Simulation summary

δ2-molybdenum mononitride | r2SCAN+rVV10 | volume: 10 Å³ per atom; vs expt.: MoN (P63mc): volume = 10.01 Å³/atom (diffraction)